First-principles data

Compound  Symmetry  Method  Remark  Highest phonon wavenumber at q = 0 (without LO–TO splitting) [cm^-1]  measured
zinc blende GaAs  F-43m  DFT (PBEsol)  without LO-TO splitting  262  highest zone-centre phonon 268.2 cm⁻¹ (far-infrared ellipsometry)
Cd₆S₂Se₃Te  P3m1  MACE-MPA-0 (machine-learned potential)  without LO-TO splitting  250  -